Calculated properties

Q: What does DFT-PBE give for RhAuPb₄ (I422, no. 97)?
A: The lattice constant a is 7.112 Å, the lattice constant c is 5.875 Å, the density is 12.61 g/cm³ and the mean distance to the nearest neighbour is 3.011 Å.

Q: What does DFT-PBE give for alpha-cesium lead iodide (Pm-3m, no. 221)?
A: The lattice constant a is 6.398 Å, the density is 4.569 g/cm³, the mean distance to the nearest neighbour is 3.464 Å, the shortest distance from I to its first shell of neighbours is 3.199 Å and the longest distance from I to its first shell of neighbours is 3.199 Å.
Measurements on CsPbI3 (Pm-3m) find a = 6.289 Å (cubic perovskite).

Q: What does DFT-r2SCAN give for Ti3C2Ge (P63/mmc)?
A: The lattice constant a is 3.089 Å, the lattice constant c is 17.82 Å, the density is 5.418 g/cm³, the mean distance to the nearest neighbour is 2.215 Å, the shortest distance from Ge to its first shell of neighbours is 2.747 Å and the longest distance from Ge to its first shell of neighbours is 3.089 Å.
In the lab, it shows a = 3.08, c = 17.76 Å (MAX phase) and a density of 5.55 g/cm³ (theoretical density from lattice parameters).

Task: estimate the DFT-PBE result for V₄Ni₃P₈ (P-4m2, no. 115).
Answer: lattice constant a 3.425 Å and lattice constant c 16.39 Å

Q: What does r²SCAN+D3(BJ) give for BiSb₃SeTe₅ (Cm, no. 8) (-2% equibiaxial strain in (001))?
A: The lattice constant a is 7.238 Å, the lattice constant b is 4.180 Å, the lattice constant c is 21.08 Å, the density is 6.771 g/cm³, the mean distance to the nearest neighbour is 3.002 Å and the shortest distance from Te to its first shell of neighbours is 2.971 Å.

Task: estimate the DFT-PBE result for InGa3O6 (Cm) (+4.5% biaxial strain in the (001) plane).
Answer: lattice constant a 13.38 Å, lattice constant b 3.320 Å, lattice constant c 5.892 Å, density 5.487 g/cm³, mean distance to the nearest neighbour 1.929 Å and shortest distance from Ga to its first shell of neighbours 1.843 Å

Q: What does DFT-r2SCAN give for osmium diantimonide (Pnnm, no. 58) (-1% uniaxial strain parallel to [100])?
A: The lattice constant a is 5.906 Å, the lattice constant b is 6.739 Å, the lattice constant c is 3.254 Å, the density is 11.12 g/cm³, the mean distance to the nearest neighbour is 2.641 Å and the shortest distance from Sb to its first shell of neighbours is 2.641 Å.
In experiments on OsSb2 (Pnnm), a = 5.938, b = 6.696, c = 3.204 Å (298 K, diffraction, on the paper's own axes). In experiments on unstrained OsSb2 (loellingite, Pnnm), the density is 11.291 g/cm³.

Q: What does PBE+U give for Cr₂SeO₄F₂ (C2/c, no. 15)?
A: The lattice constant a is 14.54 Å, the lattice constant b is 4.689 Å, the lattice constant c is 8.554 Å and the β of the conventional cell is 122.6 °.

Task: estimate the DFT-PBEsol result for nickeline (NiAs) (P63/mmc) (-3% biaxial strain in the (0001) plane).
Answer: lattice constant a 3.493 Å, lattice constant c 5.112 Å, density 8.217 g/cm³, mean distance to the nearest neighbour 2.387 Å, shortest distance from As to its first shell of neighbours 2.387 Å and longest distance from As to its first shell of neighbours 2.387 Å
When unstrained NiAs (NiAs type, P63/mmc) is measured, a = 3.62, c = 5.04 Å. When unstrained NiAs (nickeline, P63/mmc) is measured, the density is 7.78 g/cm³ (from specific gravity).

Task: estimate the DFT-r2SCAN result for Tl3AsSe3 (R3m).
Answer: lattice constant a 10.07 Å, lattice constant c 7.184 Å, density 7.297 g/cm³ and mean distance to the nearest neighbour 2.733 Å
In experiments on it, a = 9.8, c = 7.08 Å and the density is 7.83 g/cm³.

Q: What does DFT-PBEsol give for Ga₅P₂As₂Sb (Cm, no. 8) (-4.5% equibiaxial strain in (001))?
A: The lattice constant a is 12.67 Å, the lattice constant b is 3.822 Å, the lattice constant c is 9.857 Å, the density is 5.309 g/cm³, the mean distance to the nearest neighbour is 2.358 Å and the shortest distance from As to its first shell of neighbours is 2.398 Å.

Task: estimate the DFT-PBE result for Pb₂ScTaS₆ (C2/m, no. 12) (+1% uniaxial strain parallel to [100]).
Answer: lattice constant a 11.91 Å, lattice constant b 6.908 Å, lattice constant c 6.996 Å, density 5.954 g/cm³, mean distance to the nearest neighbour 2.559 Å and shortest distance from S to its first shell of neighbours 2.431 Å

Task: estimate the DFT-PBE result for tetragonal molybdenum digermanide (+0.5% equibiaxial strain in (001)).
Answer: lattice constant a 3.351 Å, lattice constant c 8.266 Å, density 8.633 g/cm³, mean distance to the nearest neighbour 2.691 Å, shortest distance from Mo to its first shell of neighbours 2.721 Å and longest distance from Mo to its first shell of neighbours 2.795 Å
Measurements on unstrained MoGe2 (MoSi2 type, I4/mmm) find a = 3.31 Å (high-temperature phase). Measurements on unstrained MoGe2 (β, MoSi2 type, I4/mmm) find a density of 8.91 g/cm³ (calculated from X-ray cell).

Q: What does DFT-r2SCAN give for WMoSi4 (I41/amd)?
A: The lattice constant a is 4.539 Å, the lattice constant c is 15.62 Å, the density is 8.092 g/cm³ and the mean distance to the nearest neighbour is 2.585 Å.

Q: What does DFT-r2SCAN give for Ti₃V₂N₅ (R-3m, no. 166) (+1% uniaxial strain parallel to [0001])?
A: The lattice constant a is 2.957 Å, the lattice constant c is 36.49 Å, the density is 5.688 g/cm³, the mean distance to the nearest neighbour is 2.091 Å, the shortest distance from N to its first shell of neighbours is 2.081 Å and the longest distance from N to its first shell of neighbours is 2.121 Å.

Task: estimate the DFT-r2SCAN result for Ti₄AlSi₃ (Pm, no. 6) (-2.4% equibiaxial strain in (010)).
Answer: lattice constant a 4.940 Å, lattice constant b 3.723 Å, lattice constant c 6.442 Å, density 4.243 g/cm³, mean distance to the nearest neighbour 2.485 Å and shortest distance from Si to its first shell of neighbours 2.411 Å

Task: estimate the DFT-PBE result for Hf₃ZrO₈ (I-42m, no. 121) (+1% equibiaxial strain in (001)).
Answer: lattice constant a 5.139 Å, lattice constant c 10.44 Å, density 9.090 g/cm³, mean distance to the nearest neighbour 2.074 Å, shortest distance from O to its first shell of neighbours 2.069 Å and longest distance from O to its first shell of neighbours 2.091 Å

Task: estimate the DFT-PBEsol result for 51R-silicon carbide (R3m, no. 160) (+1% equibiaxial strain in (0001)).
Answer: lattice constant a 3.109 Å, lattice constant c 128.1 Å, density 3.166 g/cm³, mean distance to the nearest neighbour 1.892 Å, shortest distance from Si to its first shell of neighbours 1.890 Å and longest distance from Si to its first shell of neighbours 1.901 Å
As measured, unstrained SiC (51R(1), R3m) has a = 3.073 Å. As measured, unstrained SiC (51R, R3m) has a density of 3.218 g/cm³ (300 K).

Q: What does DFT-PBEsol give for TiTaAl₆ (Cmmm, no. 65) (-1% equibiaxial strain in (001))?
A: The lattice constant a is 5.347 Å, the lattice constant b is 8.464 Å, the lattice constant c is 5.417 Å, the density is 5.293 g/cm³, the mean distance to the nearest neighbour is 2.674 Å and the shortest distance from Ti to its first shell of neighbours is 2.674 Å.

Q: What does DFT-PBEsol give for Fe₂GeS₂Se (Pc, no. 7)?
A: The lattice constant a is 5.700 Å, the lattice constant b is 5.618 Å, the lattice constant c is 5.713 Å, the density is 6.429 g/cm³, the mean distance to the nearest neighbour is 2.214 Å and the β of the conventional cell is 112.4 °.

Q: What does PBE+U give for CsNb₂VO₈ (P-3, no. 147)?
A: The lattice constant a is 5.716 Å and the lattice constant c is 8.509 Å.

Q: What does DFT-PBE give for SnGeO₄ (Cmmm, no. 65)?
A: The lattice constant a is 6.524 Å, the lattice constant b is 6.637 Å, the lattice constant c is 3.077 Å, the density is 6.365 g/cm³ and the mean distance to the nearest neighbour is 1.952 Å.

Task: estimate the DFT-PBEsol result for CdHgSTe (P3m1, no. 156) (+1.6% equibiaxial strain in (0001)).
Answer: lattice constant a 4.443 Å, lattice constant c 7.079 Å, density 6.487 g/cm³, mean distance to the nearest neighbour 2.618 Å, shortest distance from Cd to its first shell of neighbours 2.522 Å and longest distance from Cd to its first shell of neighbours 2.775 Å

Q: What does DFT-PBEsol give for CuAuZn₂Ge₂ (R3m, no. 160)?
A: The lattice constant a is 4.136 Å, the lattice constant c is 20.64 Å, the density is 8.742 g/cm³, the mean distance to the nearest neighbour is 2.481 Å, the shortest distance from Ge to its first shell of neighbours is 2.422 Å and the longest distance from Ge to its first shell of neighbours is 3.130 Å.